{"formula": "(110)-oriented B2 AgSc surface", "case": "12.0 Å thick layer", "xc": "revPBE", "theoretical bandgap [eV]": 0.00}
{"formula": "AgCuHgI4 (silver copper mercury iodide)", "sg": "P222", "xc": "DFT (PBEsol)", "theoretical width of the largest electronic gap close to EF [eV]": 0.723, "theoretical E_LUMO − E_HOMO [eV]": 0.556}
{"formula": "AlN", "case": "(11-20) film, about 8 Å thick, with In for the outermost Al", "xc": "DFT (PBEsol)", "ionization potential (IP) [eV]": 5.01}
{"formula": "Mg2HfTiO6 (magnesium hafnium titanium oxide)", "sg": "P4/mmm", "xc": "MACE-MPA-0 (machine-learned potential)", "formation energy [eV per atom]": -2.69}
{"formula": "InGaSc2N4 (indium gallium scandium nitride)", "sg": "P3m1", "case": "neutral scandium self-interstitial (Sc_i), 32-atom supercell", "xc": "DFT (PBEsol)", "theoretical width of the largest electronic gap close to EF [eV]": 0.752, "theoretical E_LUMO − E_HOMO [eV]": 0.000}
{"formula": "WMoO4", "sg": "Cm", "case": "sheet, 2 layers", "xc": "HSEsol", "ionization potential (IP) [eV]": 7.11}
{"formula": "Y7LaO8H8", "sg": "P4mm", "xc": "MACE-MPA-0 (machine-learned potential)", "V/N [A^3/atom]": 12.9}
{"formula": "hcp Tc", "sg": "P63/mmc", "case": "(10-10) surface, 11.8 Å film", "observed": "bulk Tc (P63/mmc): band gap 0 eV (a metal, no gap)", "xc": "r2SCAN+rVV10", "theoretical bandgap [eV]": 0.00}
{"formula": "(11-20)-oriented trigonal Bi2Mg3 surface", "case": "9.4 Å thick layer", "xc": "PET-OMat-S (machine-learned potential)", "surface energy σ [J m-2]": 0.38}
{"formula": "Sc3Ta3Al2N2 (scandium tantalum aluminum nitride)", "sg": "Amm2", "case": "zinc atom occupying an aluminum lattice site (ZnAl) (11-fold site), 1/6 substitution", "xc": "DFT (PBEsol)", "substitution energy E_sub [eV]": 0.26}
{"formula": "ThRhSi3", "sg": "I4mm", "case": "Al substituting for Si (4-fold site), 1 in 15", "xc": "r2SCAN meta-GGA", "length of lattice vector a [angstrom]": 4.254, "c [angstrom]": 9.765, "mean distance between the dopant and its 4 nearest neighbours [angstrom]": 2.528, "relative change in mean atomic volume [%]": 0.635}
{"formula": "alpha-InCuSe2", "observed": "a = 5.785, c = 11.56 Å (chalcopyrite, 298 K)", "xc": "DFT (PBEsol)", "length of lattice vector a [angstrom]": 5.756, "c [angstrom]": 11.59}
{"formula": "InAlO3 (indium aluminum oxide)", "sg": "R-3", "case": "nitrogen atom occupying an oxygen lattice site (NO), 1/24 substitution", "xc": "DFT-LDA", "net μ_spin per cell [μ_B]": 1, "largest on-site spin moment [μ_B]": 0.803}
{"formula": "β-quartz GeO2", "sg": "P6222", "xc": "r2SCAN meta-GGA", "remark": "doubtful", "orientationally averaged effective hole mass (harmonic average) [m₀]": 3.517}
{"formula": "Li2MgPb", "sg": "P63/mmc", "case": "(0001) surface, 4.3 Å film", "xc": "DFT (PBE)", "theoretical min. direct gap [eV]": 0.282}
{"formula": "GaAlO3 (gallium aluminum oxide)", "sg": "R-3", "case": "(10-11) surface plane, 4.1 Å thick layer", "xc": "DFT-LDA", "remark": "doubtful: it includes the strain energy of another functional's geometry", "surface energy σ [J m-2]": 1.63}
{"formula": "WMo2C3", "sg": "Cm", "case": "(010) surface, 7.2 Å film", "xc": "r2SCAN meta-GGA", "surface energy σ [J m-2]": 3.67}
{"formula": "NbB2 (niobium boride)", "sg": "Cmmm", "xc": "DFT (PBE)", "average DOS within approximately ±0.4 eV of the Fermi level [states/eV per atom]": 0.339, "ħω_p (directional average) [eV]": 8.391, "bulk resistivity × MFP, directional mean [10⁻¹⁶ Ω m²]": 6.088}
{"formula": "WReO6 (tungsten rhenium oxide)", "sg": "P4/mmm", "xc": "DFT (PBEsol)", "average DOS within approximately ±0.4 eV of the Fermi level [states/eV per atom]": 0.171}
{"formula": "Zr2TiN3 (zirconium titanium nitride)", "sg": "P-3m1", "case": "hafnium atom occupying a zirconium lattice site (HfZr), with 25% hafnium", "xc": "TPSS", "average DOS within approximately ±0.4 eV of the Fermi level [states/eV per atom]": 0.352}
{"formula": "WMoN2 (tungsten molybdenum nitride)", "sg": "P3m1", "case": "(11-20) surface plane, 7.3 Å thick layer", "xc": "DFT (PBE)", "average DOS within approximately ±0.2 eV of the Fermi level [states/eV per atom]": 0.470}
{"formula": "Sn2S2SeTe", "sg": "P1", "xc": "r2SCAN+D3(BJ)", "length of lattice vector a [angstrom]": 3.827, "unit-cell parameter b [angstrom]": 6.598, "c [angstrom]": 13.04}
{"formula": "SiP", "case": "sheet", "xc": "DFT (PBE)", "length of lattice vector a [angstrom]": 3.537, "unit-cell parameter b [angstrom]": 20.56, "thickness between the outermost atoms [angstrom]": 4.729}
{"formula": "(110)-oriented rock-salt CdSe surface", "case": "8.0 Å thick layer", "xc": "DFT (PBEsol)", "surface energy σ [J m-2]": 0.52}
{"formula": "ZnCdGeO4", "sg": "Imma", "xc": "DFT (PBEsol)", "length of lattice vector a [angstrom]": 5.983, "unit-cell parameter b [angstrom]": 6.080, "c [angstrom]": 8.899, "theoretical density [g/cm3]": 6.451, "average nearest-neighbor distance [angstrom]": 1.966, "average distance between Cd and its 4 nearest neighbours [angstrom]": 2.142}
{"formula": "AlB2-type TiB2", "observed": "a = 3.026 Å (hexagonal), density 4.5 g/cm³ (whisker)", "xc": "DFT (PBEsol)", "length of lattice vector a [angstrom]": 3.018, "c [angstrom]": 3.185, "theoretical density [g/cm3]": 4.592, "average nearest-neighbor distance [angstrom]": 1.949, "minimum distance between any two atoms [angstrom]": 1.743}
{"formula": "W4GeSi7", "sg": "Amm2", "case": "gallium atom occupying a silicon lattice site (GaSi) (site 3 of 5), 1/14 substitution", "xc": "DFT (PBE)", "average DOS within approximately ±0.4 eV of the Fermi level [states/eV per atom]": 0.199}
{"formula": "Zr-Cu-In-Bi compound ZrCuInBi", "sg": "P4/nmm", "case": "(100) surface plane, 4.2 Å thick layer", "xc": "MACE-MPA-0 (machine-learned potential)", "surface energy σ [J m-2]": 0.49}
{"formula": "(010)-oriented Pb5SSe2Te2 surface", "sg": "R3m", "case": "8.8 Å thick layer", "xc": "PET-OMAD-S (machine-learned potential)", "surface energy σ [J m-2]": 0.32}
{"formula": "LaY2ScO6 (lanthanum yttrium scandium oxide)", "sg": "R3", "case": "calcium atom occupying an yttrium lattice site (CaY) (site 2 of 2), 1/6 substitution", "xc": "DFT (PBE)", "length of lattice vector a [angstrom]": 5.821, "c [angstrom]": 14.85, "mean distance between the dopant and its 6 nearest neighbours [angstrom]": 2.342, "relative change in mean atomic volume [%]": 0.417}
{"formula": "(100)-oriented Si5C surface", "sg": "Imm2", "case": "5.3 Å thick layer", "xc": "DFT (PBE)", "E_vac − EF [eV]": 5.10}
{"formula": "Co-Pt-Ni compound CoPt2Ni", "sg": "Pmmm", "case": "(110) surface plane, 6.5 Å thick layer", "xc": "MACE-MPA-0 (machine-learned potential)", "surface energy σ [J m-2]": 1.74}